crystal & symmetry & system & experimental value & theory & result \\
\hline
Hg$_{4}$SiSe$_{6}$ & Cc & neutral silicon vacancy defect, 44-atom host supercell, chemical potentials taken from the elemental phases & - & HSE06 & formation energy E$_{f}$ 2.95 eV \\
ZrSe2 & R-3m & sheet, 4 layers & ZrSe2 (P-3m1): ionisation energy = 6.12 eV (single crystal, (001) face, photoemission) & rVV10 & E$_{vac}$ − E$_{VBM}$ 5.71 eV \\
RuPt$_{2}$Ni$_{2}$Al$_{5}$ & P4mm & - & - & r²SCAN & N(E) within ~0.4 eV of E$_{F}$ 0.370 states/eV per atom \\
TiNi2 & P63/mmc & Co substituting for Ni (site 1 of 2), 1 in 24 & - & SOGGA & N(E) within ~0.4 eV of E$_{F}$ 1.345 states/eV per atom \\